Relaxed structures from a DFT study of Mn on Zn's site in ZnSe (F-43m)

They can include metastable forms and reference structures, such as a clean host or a free molecule. Learned potentials proposed many of the starting structures, and made any amorphous part.

A periodic cell (MnSe27Zn26, charge +3, net moment 2 μB), relaxed in r2SCAN with forces of up to 0.13 eV/Å left:
54
Lattice="-8.4998 0 8.4998 0 8.4998 8.4998 -8.4998 8.4998 0" pbc="T T T"
Zn -2.844 2.86 0.041
Zn -5.646 5.653 0.03
Zn -5.654 2.862 2.82
Zn -2.846 5.668 2.825
Zn -2.868 0.056 2.884
Zn -0.053 2.869 2.88
Zn -8.453 5.636 2.888
Zn -5.644 8.474 2.871
Se -4.246 4.25 4.252
Se -7.083 7.079 4.282
Se -9.92 9.916 4.282
Zn -5.634 0.058 5.615
Zn -8.453 2.867 5.622
Zn -0.052 5.638 5.612
Zn -2.846 2.858 5.678
Zn -11.32 5.675 5.674
Zn -5.65 5.669 5.67
Zn -8.501 8.508 5.687
Zn -5.674 11.336 5.674
Se -7.088 4.254 7.083
Se -9.919 7.074 7.093
Se -4.245 7.093 7.087
Se -12.749 9.907 7.09
Se -7.084 9.911 7.093
Se -9.908 12.748 7.091
Zn -5.654 2.862 8.452
Zn -8.496 5.688 8.498
Zn -2.858 5.654 8.46
Zn -11.318 8.508 8.494
Zn -5.681 8.509 8.501
Zn -8.5 11.335 8.497
Mn -8.493 16.956 8.511
Se -9.906 4.254 9.915
Se -12.752 7.086 9.916
Se -7.079 7.077 9.913
Se -15.607 9.895 9.935
Se -9.918 9.911 9.915
Se -4.249 9.909 9.913
Se -12.753 12.74 9.922
Se -7.093 12.747 9.914
Se -9.905 15.574 9.96
Zn -5.678 5.676 11.32
Zn -8.497 8.509 11.305
Zn -11.325 11.336 11.317
Se -9.915 7.083 12.723
Se -7.078 9.918 12.72
Se -15.567 12.74 12.749
Se -12.751 9.927 12.751
Se -9.933 12.736 12.755
Se -12.75 15.56 12.752
Zn -11.352 8.482 14.126
Se -15.59 15.578 15.548
Se -9.88 9.892 15.576
Se -12.746 12.739 15.582

A periodic cell (MnSe27Zn26, charge +3, net moment 4 μB), relaxed in r2SCAN:
54
Lattice="-8.4998 0 8.4998 0 8.4998 8.4998 -8.4998 8.4998 0" pbc="T T T"
Zn -2.855 2.847 0.021
Zn -5.669 2.866 2.833
Zn -2.877 0.052 2.875
Zn -0.034 2.85 2.855
Zn -8.473 5.667 2.869
Zn -5.628 8.485 2.871
Se -4.247 4.248 4.252
Se -7.077 7.077 4.268
Se -9.916 9.908 4.269
Zn -5.625 0.051 5.622
Zn -8.479 2.849 5.644
Zn -2.866 8.492 5.634
Zn -2.832 2.864 5.667
Zn -11.325 5.678 5.675
Zn -5.67 5.664 5.67
Zn -8.499 8.512 5.684
Zn -5.674 11.343 5.677
Se -7.091 4.23 7.09
Se -9.915 7.068 7.087
Se -4.265 7.078 7.08
Se -12.73 9.909 7.081
Se -7.086 9.91 7.09
Se -9.909 12.755 7.09
Zn -5.645 2.848 8.466
Zn -14.135 5.67 8.524
Zn -8.499 5.681 8.5
Zn -2.863 5.67 8.469
Zn -11.318 8.513 8.5
Zn -5.679 8.515 8.502
Zn -8.497 11.354 8.502
Mn -8.494 16.976 8.506
Se -9.91 4.23 9.907
Se -12.731 7.074 9.92
Se -7.084 7.07 9.914
Se -15.553 9.893 9.948
Se -9.911 9.91 9.911
Se -4.266 9.913 9.92
Se -12.749 12.737 9.922
Se -7.086 12.757 9.913
Se -9.945 15.574 9.954
Zn -11.329 5.664 11.33
Zn -5.677 5.677 11.323
Zn -8.497 8.514 11.317
Zn -11.324 11.342 11.324
Se -9.919 7.081 12.734
Se -7.081 9.911 12.735
Se -9.925 12.736 12.749
Se -12.749 15.556 12.75
Se -12.749 9.923 12.75
Se -15.575 12.736 12.75
Zn -8.532 5.668 14.131
Se -9.937 9.892 15.56
Se -12.749 12.737 15.577
Se -15.549 15.575 15.551

A periodic cell (MnSe27Zn26, charge +1, net moment 4 μB), relaxed in r2SCAN:
54
Lattice="-8.4998 0 8.4998 0 8.4998 8.4998 -8.4998 8.4998 0" pbc="T T T"
Zn -5.644 5.651 0.019
Zn -2.844 0.039 2.844
Zn -5.664 2.839 2.836
Zn -2.839 5.676 2.837
Zn -8.481 5.65 2.859
Se -4.249 4.239 4.251
Se -7.079 7.079 4.252
Se -9.908 9.911 4.253
Zn -0.021 5.651 5.641
Zn -5.656 0.039 5.654
Zn -2.837 2.838 5.663
Zn -8.492 2.863 5.656
Zn -11.33 5.683 5.67
Zn -5.662 5.675 5.662
Zn -8.495 8.502 5.672
Zn -5.667 11.336 5.668
Se -7.081 4.252 7.082
Se -9.915 7.082 7.085
Se -4.249 7.08 7.08
Se -12.748 9.911 7.091
Se -7.081 9.912 7.083
Se -9.917 12.735 7.082
Zn -11.342 2.862 8.508
Zn -5.656 2.865 8.49
Zn -8.499 5.679 8.499
Zn -2.856 5.652 8.478
Zn -11.329 8.503 8.504
Zn -5.67 8.503 8.495
Zn -8.499 11.332 8.5
Mn -8.495 16.969 8.505
Se -9.917 4.253 9.918
Se -12.749 7.079 9.92
Se -7.083 7.082 9.917
Se -15.559 9.941 9.94
Se -9.917 9.912 9.918
Se -4.25 9.912 9.91
Se -12.75 12.747 9.926
Se -7.081 12.736 9.919
Se -9.948 15.526 9.95
Zn -8.509 2.866 11.345
Zn -5.67 5.683 11.328
Zn -14.155 8.508 11.345
Zn -8.504 8.504 11.328
Zn -11.332 11.336 11.332
Se -9.919 7.079 12.749
Se -7.089 9.912 12.748
Se -15.572 12.747 12.748
Se -12.748 9.92 12.752
Se -9.926 12.746 12.754
Se -12.749 15.583 12.75
Zn -11.342 8.509 14.156
Se -15.55 15.527 15.55
Se -9.933 9.936 15.565
Se -12.745 12.746 15.575

A periodic cell (MnSe27Zn26, charge -1, net moment 4 μB), relaxed in r2SCAN with forces of up to 0.12 eV/Å left:
54
Lattice="-8.4998 0 8.4998 0 8.4998 8.4998 -8.4998 8.4998 0" pbc="T T T"
Zn -2.84 0.001 2.841
Zn -5.665 2.837 2.833
Zn -8.5 5.657 2.845
Se -4.249 4.247 4.251
Se -7.081 7.08 4.251
Se -9.916 9.914 4.253
Zn -5.66 0.001 5.66
Zn -8.502 2.845 5.656
Zn -2.835 2.838 5.666
Zn -11.329 5.665 5.669
Zn -5.666 5.675 5.665
Zn -8.496 8.504 5.665
Se -7.081 4.247 7.083
Se -9.916 7.083 7.084
Se -4.249 7.08 7.084
Se -12.748 9.913 7.085
Se -7.084 9.914 7.085
Se -9.916 12.746 7.083
Mn -8.504 0.023 8.498
Zn -11.343 2.846 8.496
Zn -5.658 2.848 8.503
Zn -14.155 5.658 8.497
Zn -8.501 5.671 8.498
Zn -2.843 5.663 8.502
Zn -11.335 8.505 8.503
Zn -5.666 8.505 8.496
Zn -8.499 11.339 8.5
Se -9.916 4.248 9.918
Se -12.75 7.08 9.917
Se -7.083 7.081 9.916
Se -9.914 9.914 9.915
Se -4.249 9.91 9.918
Se -12.747 12.746 9.923
Se -7.081 12.745 9.918
Se -15.545 9.951 9.954
Se -9.945 15.547 9.95
Zn -8.497 2.848 11.342
Zn -11.336 5.675 11.332
Zn -5.669 5.669 11.331
Zn -14.153 8.509 11.347
Zn -8.503 8.505 11.334
Zn -11.334 11.335 11.337
Se -9.915 7.079 12.749
Se -7.08 9.911 12.748
Se -12.748 9.923 12.751
Se -15.576 12.747 12.752
Se -9.921 12.743 12.752
Se -12.749 15.573 12.752
Zn -8.497 5.664 14.156
Zn -11.345 8.51 14.152
Zn -14.162 11.335 14.164
Se -9.953 9.949 15.547
Se -12.747 12.744 15.576
Se -15.551 15.55 15.557

A periodic cell (MnSe27Zn26, net moment 5 μB), relaxed in r2SCAN:
54
Lattice="-8.4998 0 8.4998 0 8.4998 8.4998 -8.4998 8.4998 0" pbc="T T T"
Zn -2.845 0.01 2.845
Zn -5.667 2.84 2.833
Zn -8.496 5.657 2.85
Se -4.249 4.247 4.251
Se -7.082 7.081 4.252
Se -9.915 9.915 4.252
Zn -5.655 0.01 5.654
Zn -8.496 2.85 5.658
Zn -2.833 2.84 5.666
Zn -11.332 5.673 5.668
Zn -5.665 5.674 5.665
Zn -8.5 8.505 5.667
Se -7.08 4.251 7.082
Se -9.916 7.081 7.084
Se -4.25 7.08 7.083
Se -12.748 9.916 7.083
Se -7.081 9.914 7.083
Se -9.915 12.746 7.084
Zn -11.341 2.85 8.503
Zn -5.658 2.852 8.496
Zn -14.151 5.657 8.503
Zn -8.5 5.673 8.499
Zn -2.848 5.658 8.496
Zn -11.335 8.506 8.5
Zn -5.666 8.505 8.499
Zn -8.5 11.337 8.5
Mn -8.497 16.986 8.503
Se -9.917 4.252 9.919
Se -12.748 7.08 9.918
Se -7.082 7.081 9.918
Se -9.916 9.914 9.917
Se -4.251 9.915 9.918
Se -12.75 12.744 9.921
Se -7.082 12.746 9.917
Se -15.545 9.954 9.954
Se -9.959 15.535 9.962
Zn -8.504 2.852 11.341
Zn -11.335 5.674 11.334
Zn -5.667 5.673 11.331
Zn -14.156 8.506 11.343
Zn -8.5 8.506 11.332
Zn -11.333 11.337 11.333
Se -9.915 7.081 12.749
Se -7.082 9.915 12.749
Se -15.578 12.745 12.748
Se -12.748 9.918 12.752
Se -9.92 12.744 12.754
Se -12.749 15.577 12.751
Zn -8.504 5.658 14.15
Zn -11.342 8.506 14.157
Zn -14.166 11.338 14.166
Se -15.538 15.536 15.539
Se -9.949 9.951 15.55
Se -12.746 12.744 15.58

A periodic cell (MnSe27Zn26, charge +2, net moment 3 μB), relaxed in r2SCAN:
54
Lattice="-8.4998 0 8.4998 0 8.4998 8.4998 -8.4998 8.4998 0" pbc="T T T"
Zn -2.857 2.848 0.024
Zn -5.67 2.862 2.83
Zn -2.832 5.657 2.833
Zn -2.877 0.056 2.874
Zn -0.033 2.851 2.856
Zn -8.473 5.665 2.867
Zn -5.625 8.477 2.874
Se -4.247 4.244 4.253
Se -7.078 7.079 4.268
Se -9.914 9.912 4.269
Zn -5.625 0.056 5.622
Zn -8.479 2.848 5.641
Zn -2.869 8.484 5.631
Zn -2.83 2.861 5.669
Zn -11.323 5.677 5.677
Zn -5.668 5.657 5.667
Zn -8.497 8.503 5.686
Zn -5.676 11.336 5.678
Se -7.091 4.232 7.089
Se -9.912 7.074 7.088
Se -4.266 7.082 7.079
Se -12.731 9.912 7.085
Se -7.086 9.915 7.088
Se -9.907 12.759 7.091
Zn -5.644 2.85 8.464
Zn -14.134 5.666 8.529
Zn -8.5 5.676 8.499
Zn -2.864 5.668 8.464
Zn -11.314 8.504 8.502
Zn -5.685 8.505 8.5
Zn -8.497 11.341 8.502
Mn -8.494 16.977 8.505
Se -9.91 4.233 9.909
Se -12.73 7.078 9.922
Se -7.087 7.075 9.914
Se -15.553 9.892 9.946
Se -9.911 9.915 9.912
Se -4.266 9.914 9.917
Se -12.75 12.743 9.923
Se -7.088 12.761 9.912
Se -9.947 15.58 9.952
Zn -5.678 5.678 11.32
Zn -8.5 8.506 11.315
Zn -11.322 11.335 11.323
Se -9.919 7.082 12.734
Se -7.083 9.914 12.735
Se -15.575 12.743 12.749
Se -12.749 15.562 12.749
Se -12.749 9.932 12.751
Se -9.926 12.743 12.751
Zn -8.531 5.667 14.133
Se -9.937 9.892 15.563
Se -12.747 12.743 15.575
Se -15.546 15.579 15.553

A periodic cell (MnSe27Zn26, charge +2, net moment 5 μB), relaxed in r2SCAN:
54
Lattice="-8.4998 0 8.4998 0 8.4998 8.4998 -8.4998 8.4998 0" pbc="T T T"
Zn -5.645 5.654 0.017
Zn -2.844 0.034 2.845
Zn -5.663 2.842 2.836
Zn -8.482 5.653 2.858
Se -4.249 4.239 4.251
Se -7.08 7.075 4.251
Se -9.909 9.91 4.251
Zn -0.019 5.654 5.642
Zn -5.655 0.034 5.654
Zn -2.837 2.841 5.663
Zn -8.493 2.864 5.657
Zn -11.33 5.683 5.67
Zn -5.663 5.68 5.663
Zn -8.499 8.511 5.669
Se -7.08 4.249 7.081
Se -9.914 7.075 7.086
Se -4.25 7.076 7.081
Se -12.75 9.91 7.09
Se -7.082 9.907 7.084
Se -9.918 12.731 7.08
Zn -11.341 2.863 8.506
Zn -5.656 2.866 8.492
Zn -8.499 5.68 8.5
Zn -2.855 5.655 8.48
Zn -11.331 8.511 8.501
Zn -5.668 8.512 8.499
Zn -8.5 11.343 8.5
Mn -8.495 16.97 8.505
Se -9.918 4.249 9.92
Se -12.749 7.075 9.919
Se -7.084 7.076 9.916
Se -15.558 9.94 9.942
Se -9.916 9.907 9.917
Se -4.248 9.91 9.911
Se -12.749 12.743 9.924
Se -7.08 12.732 9.92
Se -9.947 15.523 9.949
Zn -8.507 2.866 11.344
Zn -11.337 5.68 11.336
Zn -5.67 5.683 11.329
Zn -14.155 8.514 11.344
Zn -8.501 8.512 11.331
Zn -11.332 11.344 11.331
Se -9.918 7.076 12.749
Se -15.574 12.742 12.749
Se -12.748 9.915 12.751
Se -7.088 9.91 12.751
Se -9.924 12.741 12.752
Se -12.749 15.575 12.75
Zn -11.342 8.515 14.157
Zn -14.168 11.345 14.168
Se -9.935 9.935 15.562
Se -12.747 12.741 15.576
Se -15.552 15.524 15.55

A periodic cell (MnSe64Zn63, charge +1, net moment 4 μB), relaxed in r2SCAN:
128
Lattice="-11.333 0 11.333 0 11.333 11.333 -11.333 11.333 0" pbc="T T T"
Zn -8.482 8.485 0.008
Zn -2.841 0.019 2.841
Zn -5.669 2.837 2.832
Zn -8.497 5.662 2.836
Zn -5.665 8.502 2.837
Zn -11.325 8.485 2.853
Se -4.247 4.244 4.247
Se -9.914 9.914 4.25
Se -12.744 12.751 4.246
Se -7.082 7.078 4.25
Zn -5.667 0.007 5.666
Zn -8.501 2.837 5.664
Zn -2.833 2.837 5.668
Zn -11.331 5.668 5.669
Zn -5.667 5.666 5.666
Zn -14.162 8.506 5.67
Zn -8.495 8.502 5.668
Zn -2.838 8.502 5.664
Zn -11.331 11.335 5.668
Se -7.085 4.244 7.085
Se -9.917 7.082 7.082
Se -4.25 7.078 7.083
Se -12.747 9.917 7.085
Se -7.082 9.917 7.083
Se -15.583 12.745 7.084
Se -9.915 12.748 7.081
Se -12.746 15.579 7.082
Zn -8.492 0.019 8.491
Zn -5.665 2.837 8.5
Zn -11.334 2.858 8.491
Zn -14.168 5.678 8.498
Zn -8.497 5.676 8.496
Zn -2.837 5.662 8.496
Zn -16.997 8.507 8.505
Zn -11.331 8.504 8.501
Zn -5.668 8.502 8.495
Zn -0.009 8.486 8.48
Zn -14.164 11.337 8.502
Zn -8.5 11.337 8.499
Zn -11.332 14.167 8.5
Zn -8.501 17 8.501
Se -9.916 4.253 9.917
Se -12.751 7.084 9.915
Se -7.081 7.083 9.917
Se -15.581 9.917 9.919
Se -9.916 9.917 9.916
Se -4.248 9.914 9.914
Se -12.748 12.749 9.918
Se -7.08 12.748 9.916
Se -18.42 12.751 9.922
Se -15.584 15.579 9.92
Se -9.916 15.581 9.917
Se -12.752 18.41 9.914
Zn -14.174 2.858 11.331
Zn -8.491 2.859 11.334
Zn -16.997 5.669 11.335
Zn -11.334 5.68 11.333
Zn -5.669 5.67 11.33
Zn -14.165 8.505 11.335
Zn -8.501 8.505 11.33
Zn -2.851 8.486 11.324
Zn -16.998 11.334 11.336
Zn -11.333 11.336 11.333
Zn -5.668 11.335 11.33
Zn -14.166 14.167 11.334
Zn -8.5 14.167 11.332
Zn -11.334 16.999 11.333
Mn -11.332 22.654 11.335
Se -12.749 4.252 12.75
Se -15.584 7.083 12.749
Se -7.084 9.917 12.747
Se -9.917 12.749 12.749
Se -4.245 12.75 12.744
Se -12.749 15.581 12.749
Se -7.081 15.579 12.746
Se -9.915 7.084 12.751
Se -18.418 9.914 12.753
Se -12.75 9.917 12.75
Se -15.585 12.748 12.751
Se -21.225 12.773 12.774
Se -18.412 15.588 12.756
Se -15.589 18.407 12.753
Se -9.914 18.409 12.753
Se -12.773 21.209 12.775
Zn -11.332 2.86 14.176
Zn -14.17 5.676 14.168
Zn -8.498 5.679 14.168
Zn -11.336 8.504 14.165
Zn -5.67 8.507 14.161
Zn -19.822 11.34 14.179
Zn -14.167 11.337 14.166
Zn -8.503 11.337 14.163
Zn -16.999 14.169 14.167
Zn -11.334 14.167 14.166
Zn -14.165 17.001 14.165
Se -12.749 7.083 15.584
Se -15.584 9.917 15.583
Se -9.919 9.917 15.581
Se -12.751 12.749 15.585
Se -7.083 12.745 15.582
Se -18.41 12.75 15.589
Se -21.243 15.588 15.587
Se -15.583 15.584 15.582
Se -9.919 15.58 15.584
Se -18.412 18.422 15.586
Se -12.752 18.407 15.591
Se -15.584 21.244 15.585
Zn -11.336 5.669 16.997
Zn -8.505 8.507 16.996
Zn -16.999 11.336 17
Zn -11.336 11.335 16.997
Zn -19.831 14.17 17.001
Zn -14.168 14.17 16.998
Zn -17 17.004 16.999
Se -12.752 9.914 18.417
Se -15.587 12.751 18.412
Se -9.922 12.751 18.42
Se -18.416 15.584 18.417
Se -12.755 15.587 18.413
Se -21.246 18.407 18.409
Se -15.586 18.421 18.414
Se -18.414 21.245 18.415
Zn -14.176 11.34 19.822
Zn -17.001 14.17 19.831
Se -12.772 12.772 21.226
Se -15.586 15.587 21.244
Se -18.409 18.407 21.247
Se -21.225 21.209 21.225

A periodic cell (MnSe64Zn63, net moment 5 μB), relaxed in r2SCAN:
128
Lattice="-11.333 0 11.333 0 11.333 11.333 -11.333 11.333 0" pbc="T T T"
Zn -5.665 5.666 0.003
Zn -2.846 -0.001 2.846
Zn -5.666 2.834 2.832
Zn -8.5 5.668 2.833
Zn -11.336 8.488 2.848
Se -4.249 4.248 4.249
Se -7.083 7.082 4.25
Se -9.916 9.914 4.248
Se -12.75 12.748 4.247
Zn -5.667 0.005 5.666
Zn -8.5 2.835 5.666
Zn -2.833 2.835 5.666
Zn -11.33 5.666 5.669
Zn -5.667 5.668 5.666
Zn -0.004 5.667 5.664
Zn -14.167 8.499 5.667
Zn -8.5 8.502 5.666
Zn -11.334 11.335 5.665
Zn -5.666 11.332 5.667
Se -7.083 4.248 7.084
Se -9.915 7.082 7.083
Se -4.249 7.082 7.083
Se -12.75 9.914 7.082
Se -7.083 9.914 7.084
Se -15.583 12.749 7.083
Se -9.916 12.748 7.082
Se -12.75 15.581 7.083
Zn -8.488 0 8.487
Zn -11.335 2.846 8.49
Zn -5.667 2.834 8.5
Zn -14.167 5.668 8.499
Zn -8.5 5.669 8.5
Zn -2.833 5.668 8.5
Zn -17 8.5 8.499
Zn -11.334 8.502 8.499
Zn -5.666 8.503 8.5
Zn -14.167 11.334 8.499
Zn -8.499 11.335 8.499
Zn -11.333 14.168 8.499
Se -9.917 4.247 9.917
Se -12.75 7.081 9.916
Se -7.082 7.082 9.915
Se -15.584 9.914 9.916
Se -9.916 9.915 9.916
Se -4.247 9.914 9.917
Se -18.419 12.748 9.917
Se -12.75 12.748 9.916
Se -7.081 12.748 9.916
Se -15.583 15.581 9.916
Se -9.916 15.582 9.917
Se -12.75 18.417 9.916
Zn -14.176 2.846 11.331
Zn -8.49 2.847 11.335
Zn -11.334 5.669 11.333
Zn -5.668 5.667 11.329
Zn -19.819 8.488 11.331
Zn -14.167 8.501 11.332
Zn -8.499 8.502 11.333
Zn -2.847 8.488 11.335
Zn -17.001 11.335 11.332
Zn -11.333 11.335 11.333
Zn -5.665 11.335 11.333
Zn -14.167 14.168 11.333
Zn -8.499 14.168 11.332
Zn -11.333 17.003 11.333
Mn -11.333 22.662 11.334
Se -12.749 4.246 12.75
Se -18.419 9.915 12.75
Se -15.583 7.082 12.751
Se -9.915 7.081 12.751
Se -12.75 9.915 12.75
Se -7.081 9.914 12.75
Se -15.584 12.748 12.75
Se -9.916 12.748 12.75
Se -4.246 12.748 12.75
Se -21.218 12.779 12.78
Se -18.409 15.588 12.751
Se -12.749 15.582 12.75
Se -7.083 15.581 12.751
Se -15.592 18.404 12.751
Se -9.915 18.416 12.751
Se -12.781 21.215 12.782
Zn -11.331 2.847 14.176
Zn -14.166 5.669 14.165
Zn -8.499 5.668 14.167
Zn -17 8.503 14.166
Zn -11.333 8.502 14.166
Zn -5.666 8.5 14.166
Zn -19.822 11.337 14.178
Zn -14.167 11.335 14.166
Zn -8.499 11.334 14.166
Zn -17 14.168 14.167
Zn -11.334 14.168 14.166
Zn -14.167 17 14.167
Se -12.751 7.082 15.583
Se -15.583 9.914 15.583
Se -9.915 9.914 15.584
Se -18.408 12.747 15.591
Se -12.75 12.748 15.585
Se -7.083 12.749 15.583
Se -21.248 15.588 15.59
Se -15.582 15.58 15.583
Se -9.915 15.581 15.583
Se -18.416 18.414 15.583
Se -12.749 18.403 15.593
Se -15.591 21.245 15.592
Zn -14.166 8.503 17
Zn -8.499 8.5 16.999
Zn -11.333 11.335 17
Zn -19.832 14.168 16.999
Zn -14.167 14.168 17
Zn -17 17.001 16.999
Se -12.749 9.914 18.419
Se -15.589 12.748 18.41
Se -9.916 12.748 18.419
Se -18.416 15.58 18.417
Se -12.75 15.587 18.411
Se -21.248 18.403 18.407
Se -15.583 18.414 18.417
Se -18.407 21.246 18.408
Zn -11.331 8.488 19.818
Zn -14.177 11.337 19.822
Zn -16.999 14.168 19.832
Zn -19.832 17 19.832
Se -12.78 12.778 21.22
Se -15.589 15.587 21.249
Se -18.406 18.403 21.25
Se -21.217 21.215 21.218

A periodic cell (MnSe27Zn26, charge +1, net moment 4 μB), relaxed in HSE06:
54
Lattice="-8.4998 0 8.4998 0 8.4998 8.4998 -8.4998 8.4998 0" pbc="T T T"
Zn -5.644 5.651 0.019
Zn -2.844 0.039 2.844
Zn -5.664 2.839 2.836
Zn -2.839 5.676 2.837
Zn -8.481 5.65 2.859
Se -4.249 4.239 4.251
Se -7.079 7.079 4.252
Se -9.908 9.911 4.253
Zn -0.021 5.651 5.641
Zn -5.656 0.039 5.654
Zn -2.837 2.838 5.663
Zn -8.492 2.863 5.656
Zn -11.33 5.683 5.67
Zn -5.662 5.675 5.662
Zn -8.495 8.502 5.672
Zn -5.667 11.336 5.668
Se -7.081 4.252 7.082
Se -9.915 7.082 7.085
Se -4.249 7.08 7.08
Se -12.748 9.911 7.091
Se -7.081 9.912 7.083
Se -9.917 12.735 7.082
Zn -11.342 2.862 8.508
Zn -5.656 2.865 8.49
Zn -8.499 5.679 8.499
Zn -2.856 5.652 8.478
Zn -11.329 8.503 8.504
Zn -5.67 8.503 8.495
Zn -8.499 11.332 8.5
Mn -8.495 16.969 8.505
Se -9.917 4.253 9.918
Se -12.749 7.079 9.92
Se -7.083 7.082 9.917
Se -15.559 9.941 9.94
Se -9.917 9.912 9.918
Se -4.25 9.912 9.91
Se -12.75 12.747 9.926
Se -7.081 12.736 9.919
Se -9.948 15.526 9.95
Zn -8.509 2.866 11.345
Zn -5.67 5.683 11.328
Zn -14.155 8.508 11.345
Zn -8.504 8.504 11.328
Zn -11.332 11.336 11.332
Se -9.919 7.079 12.749
Se -7.089 9.912 12.748
Se -15.572 12.747 12.748
Se -12.748 9.92 12.752
Se -9.926 12.746 12.754
Se -12.749 15.583 12.75
Zn -11.342 8.509 14.156
Se -15.55 15.527 15.55
Se -9.933 9.936 15.565
Se -12.745 12.746 15.575

A periodic cell (MnSe27Zn26, net moment 5 μB), relaxed in HSE06:
54
Lattice="-8.4998 0 8.4998 0 8.4998 8.4998 -8.4998 8.4998 0" pbc="T T T"
Zn -2.845 0.01 2.845
Zn -5.667 2.84 2.833
Zn -8.496 5.657 2.85
Se -4.249 4.247 4.251
Se -7.082 7.081 4.252
Se -9.915 9.915 4.252
Zn -5.655 0.01 5.654
Zn -8.496 2.85 5.658
Zn -2.833 2.84 5.666
Zn -11.332 5.673 5.668
Zn -5.665 5.674 5.665
Zn -8.5 8.505 5.667
Se -7.08 4.251 7.082
Se -9.916 7.081 7.084
Se -4.25 7.08 7.083
Se -12.748 9.916 7.083
Se -7.081 9.914 7.083
Se -9.915 12.746 7.084
Zn -11.341 2.85 8.503
Zn -5.658 2.852 8.496
Zn -14.151 5.657 8.503
Zn -8.5 5.673 8.499
Zn -2.848 5.658 8.496
Zn -11.335 8.506 8.5
Zn -5.666 8.505 8.499
Zn -8.5 11.337 8.5
Mn -8.497 16.986 8.503
Se -9.917 4.252 9.919
Se -12.748 7.08 9.918
Se -7.082 7.081 9.918
Se -9.916 9.914 9.917
Se -4.251 9.915 9.918
Se -12.75 12.744 9.921
Se -7.082 12.746 9.917
Se -15.545 9.954 9.954
Se -9.959 15.535 9.962
Zn -8.504 2.852 11.341
Zn -11.335 5.674 11.334
Zn -5.667 5.673 11.331
Zn -14.156 8.506 11.343
Zn -8.5 8.506 11.332
Zn -11.333 11.337 11.333
Se -9.915 7.081 12.749
Se -7.082 9.915 12.749
Se -15.578 12.745 12.748
Se -12.748 9.918 12.752
Se -9.92 12.744 12.754
Se -12.749 15.577 12.751
Zn -8.504 5.658 14.15
Zn -11.342 8.506 14.157
Zn -14.166 11.338 14.166
Se -15.538 15.536 15.539
Se -9.949 9.951 15.55
Se -12.746 12.744 15.58

A periodic cell (MnSe27Zn26, charge +1, net moment 4 μB), relaxed in DD-RSH-CAM with forces of up to 0.10 eV/Å left:
54
Lattice="-8.4998 0 8.4998 0 8.4998 8.4998 -8.4998 8.4998 0" pbc="T T T"
Zn -5.644 5.652 0.014
Zn -2.845 0.032 2.845
Zn -5.666 2.838 2.834
Zn -8.487 5.651 2.857
Se -7.08 7.08 4.25
Se -4.249 4.24 4.25
Se -9.909 9.912 4.251
Zn -0.014 5.653 5.643
Zn -5.655 0.033 5.654
Zn -2.834 2.837 5.665
Zn -8.496 2.859 5.66
Zn -11.327 5.681 5.673
Zn -5.662 5.676 5.662
Zn -8.495 8.504 5.669
Zn -5.667 11.335 5.668
Se -7.081 4.253 7.082
Se -9.913 7.085 7.086
Se -4.248 7.08 7.081
Se -12.749 9.912 7.091
Se -7.082 9.912 7.084
Se -9.915 12.739 7.083
Zn -11.34 2.859 8.504
Zn -5.658 2.861 8.494
Zn -8.5 5.677 8.5
Zn -2.855 5.653 8.485
Zn -11.331 8.503 8.504
Zn -5.668 8.504 8.495
Zn -8.5 11.332 8.5
Mn -8.496 16.981 8.504
Se -9.917 4.252 9.919
Se -12.751 7.081 9.92
Se -7.085 7.085 9.914
Se -9.917 9.912 9.918
Se -4.249 9.913 9.91
Se -12.752 12.745 9.926
Se -7.083 12.739 9.917
Se -15.542 9.953 9.957
Se -9.969 15.514 9.971
Zn -8.504 2.861 11.342
Zn -11.338 5.676 11.336
Zn -5.672 5.683 11.327
Zn -14.154 8.51 11.347
Zn -8.504 8.503 11.33
Zn -11.331 11.335 11.331
Se -7.09 9.913 12.749
Se -15.572 12.745 12.748
Se -9.919 7.08 12.751
Se -12.747 9.92 12.751
Se -9.925 12.745 12.755
Se -12.748 15.578 12.751
Zn -11.343 8.51 14.155
Se -9.952 9.95 15.547
Se -15.529 15.514 15.53
Se -12.745 12.744 15.574

A periodic cell (MnSe27Zn26, net moment 5 μB), relaxed in DD-RSH-CAM:
54
Lattice="-8.4998 0 8.4998 0 8.4998 8.4998 -8.4998 8.4998 0" pbc="T T T"
Zn -2.845 0.01 2.845
Zn -5.667 2.84 2.833
Zn -8.496 5.657 2.85
Se -4.249 4.247 4.251
Se -7.082 7.081 4.252
Se -9.915 9.915 4.252
Zn -5.655 0.01 5.654
Zn -8.496 2.85 5.658
Zn -2.833 2.84 5.666
Zn -11.332 5.673 5.668
Zn -5.665 5.674 5.665
Zn -8.5 8.505 5.667
Se -7.08 4.251 7.082
Se -9.916 7.081 7.084
Se -4.25 7.08 7.083
Se -12.748 9.916 7.083
Se -7.081 9.914 7.083
Se -9.915 12.746 7.084
Zn -11.341 2.85 8.503
Zn -5.658 2.852 8.496
Zn -14.151 5.657 8.503
Zn -8.5 5.673 8.499
Zn -2.848 5.658 8.496
Zn -11.335 8.506 8.5
Zn -5.666 8.505 8.499
Zn -8.5 11.337 8.5
Mn -8.497 16.986 8.503
Se -9.917 4.252 9.919
Se -12.748 7.08 9.918
Se -7.082 7.081 9.918
Se -9.916 9.914 9.917
Se -4.251 9.915 9.918
Se -12.75 12.744 9.921
Se -7.082 12.746 9.917
Se -15.545 9.954 9.954
Se -9.959 15.535 9.962
Zn -8.504 2.852 11.341
Zn -11.335 5.674 11.334
Zn -5.667 5.673 11.331
Zn -14.156 8.506 11.343
Zn -8.5 8.506 11.332
Zn -11.333 11.337 11.333
Se -9.915 7.081 12.749
Se -7.082 9.915 12.749
Se -15.578 12.745 12.748
Se -12.748 9.918 12.752
Se -9.92 12.744 12.754
Se -12.749 15.577 12.751
Zn -8.504 5.658 14.15
Zn -11.342 8.506 14.157
Zn -14.166 11.338 14.166
Se -15.538 15.536 15.539
Se -9.949 9.951 15.55
Se -12.746 12.744 15.58
